| Crystal | Space group | Case | Method | Remark | Result | experiment |
|---|---|---|---|---|---|---|
| Ti2AlCu | P4mm | on the lattice of Ti2RuCu | GGA-PBE | - | ⟨vF⟩ 2.523 10⁵ m/s | - |
| 2H-metallic silver | - | - | PET-MAD-S 1.6 (machine-learned potential) | - | volume 17.5 Å^3/atom | volume = 17.81 Å³/atom (diffraction) |
| body-centered cubic vanadium metal | - | - | GGA-PBE | - | volume 13.5 Å^3/atom | volume = 13.85 Å³/atom (diffraction) |
| InSc₃N₄ | I4/mmm | - | PET-OMAD-S (machine-learned potential) | - | volume 11.5 Å^3/atom | - |
| Al₂NiRh | P4/mmm | - | r²SCAN | - | volume 12.5 Å^3/atom | - |
| tetragonal GeS2 | I-42d | - | r²SCAN | doubtful | mh* (harmonic average over directions) 0.639 m_0 | - |
| AlCuRh | F4̄3m | - | GGA-PBEsol | - | E_form -0.08 eV per atom | - |
| CsCl-type ruthenium monosilicide | Pm3̄m | - | r²SCAN | - | E_form -0.65 eV per atom | RuSi (phase not stated): formation enthalpy = -67 kJ/mol (298 K) |
| antifluorite Li2Te | Fm-3m | +2.4% uniaxial strain along [111] | PET-OMAD-S+D3(BJ) (machine-learned potential) | - | volume 21.1 Å^3/atom | unstrained Li2Te (Fm-3m): volume = 22.93 Å³/atom (diffraction) |
| Sc3RhAu2 | P-3m1 | - | LDA | doubtful: it includes the strain energy of another functional's geometry | mixing enthalpy with respect to Pm3̄m ScRh and Pm3̄m ScAu 38.88 meV/atom | - |
| Nb₃CN₂ | I4/mmm | - | GGA-PBEsol | without LO-TO splitting | highest-frequency Γ mode without LO–TO splitting 648 cm⁻¹ | - |
| rock-salt strontium monoselenide | - | (001) in-plane biaxial strain of -1.2% | GGA-PBEsol | - | density 4.737 g/cm^3; mean NN distance 3.063 Å; smallest first-neighbour distance of selenium 3.063 Å; maximum first-shell bond length around selenium 3.111 Å; perpendicular strain ε⊥ along the (001) normal 0.337 % | unstrained SrSe (Fm-3m): density = 4.54 g/cm³ |
| AlB2-type magnesium diboride | P6/mmm | - | GGA-PBEsol | doubtful | basal-plane resistivity due to electron-phonon scattering at 300 K 5.979 μΩ-cm; 300 K lattice-scattering resistivity along c 5.449 μΩ-cm; λep 0.599 | resistivity = 10 μΩ cm (AlB2 type, 300 K, clean sample), electron–phonon coupling constant = 0.89 (polycrystal, 87.7% dense, by McMillan's formula, McMillan formula with Tc = 39 K) |
| TaW3 | Cmmm | - | rev-vdW-DF2 | - | lowest Γ-point phonon frequency excluding acoustic modes (imaginary reported as negative) 92.90 cm⁻¹ | - |
| BiFeV | F4̄3m | - | GGA-PBEsol | - | electron band mass 0.57 m_0 | - |
| elpasolite caesium silver antimony chloride | - | - | PBEsol+D3 | - | electron band mass 0.34 m_0 | - |
| anti-CdI2-type ditantalum carbide | - | pressurized to 9 GPa | LDA | - | lowest Γ-point phonon frequency excluding acoustic modes (imaginary reported as negative) 136.9 cm⁻¹ | - |
| SnGaCaH | P3m1 | - | PET-OMAD-S (machine-learned potential) | - | single-crystal elastic constant C44 27.38 GPa; highest phonon frequency at q = 0 for the cell used in the calculation 1253 cm⁻¹; ν_VRH 0.264; longitudinal sound velocity vl (polycrystalline) 4.016 km/s; transverse acoustic velocity vT in polycrystalline form 2.274 km/s; elastic Debye temperature θD 279.9 K | - |
| L12 Rh₃Ti | - | - | SCAN | - | electronic DOS in a window of about ±0.2 eV centered on the Fermi energy 0.851 states/eV per atom; ⟨vF⟩ 4.249 10⁵ m/s | - |
| copper | Fm3̄m | (001) in-plane biaxial strain of -2.4% | r²SCAN | - | volume 11.3 Å^3/atom | unstrained Cu (Fm-3m): volume = 11.83 Å³/atom (diffraction) |
| Al₅AgMoW | P4/mmm | - | GGA-PBEsol | - | K0 155 GPa | - |
| Pd2AuInSn | P3m1 | - | GGA-PBEsol | - | single-crystal elastic constant C33 206.1 GPa; single-crystal elastic constant C44 27.65 GPa; unscreened plasma energy averaged over polarisation directions 6.073 eV; bare in-plane plasma frequency ωp,ab 6.668 eV; ωp ∥ c 4.662 eV; ρ0λ averaged over transport directions 11.36 10⁻¹⁶ Ω m² | - |
| rock-salt lanthanum monoantimonide | - | - | GGA-PBEsol | - | K0 57 GPa | bulk modulus = 71.5 GPa (powder, high-pressure X-ray diffraction) |
| molybdenum monoboride | Cmcm | in the unit cell of NbB | revPBE | - | electronic DOS in a window of about ±0.2 eV centered on the Fermi energy 0.525 states/eV per atom; ⟨vF⟩ 5.079 10⁵ m/s | - |